Q: What does PET-OMAD-S (machine-learned potential) give for monoclinic Ti5Al2 (C2/m, monoclinic)?
A: The K_0 is 106 GPa.

Q: What does PBEsol+DMFT give for rhombohedral Sc2Ru3Ir (R-3m, rhombohedral)?
A: The largest screened d-shell local moment in the paramagnetic phase is 0.137 Bohr magnetons, the max. instantaneous d moment is 1.548 Bohr magnetons and the quasiparticle mass enhancement factor m*/m_b is 1.155.

Task: estimate the DFT-PBEsol result for tetragonal CaRhSn5 (P4/mmm, tetragonal).
Answer: density of states N(E) averaged over approximately E_F ± 0.2 eV 0.369 states/eV per atom, G_VRH 25.18 GPa, polycrystalline Young's modulus (Hill) 67.27 GPa, elastic stiffness c11 105.4 GPa, elastic stiffness c12 48.46 GPa and elastic stiffness c13 53.18 GPa

Q: What does revTPSS give for RbPbSbBr5Cl (P1) (remark: doubtful: it includes the strain energy of another functional's geometry)?
A: The ΔE_mix vs. P312 RbPbSbCl6 and P312 RbPbSbBr6 is 2.561 meV atom⁻¹.

Q: What does DFT-r2SCAN give for hexagonal Zr2ZnN (P63/mmc, hexagonal)?
A: The E_form is -1.07 eV/atom.

Task: estimate the PBEsol+U result for Zn3SbI3 (Pm).
Answer: CBM effective mass 0.16 m_e

Task: estimate the DFT-HSE06 result for cubic Ba2AlNbO6 (Fm-3m, cubic).
Answer: calculated E_g 4.50 eV

Q: What does MS1 give for bct Si (I4/mmm, tetragonal)?
A: The volume per atom is 21.3 Å³ per atom.
Measurements on Si (Fd-3m) find a volume of 20.02 Å³/atom (diffraction).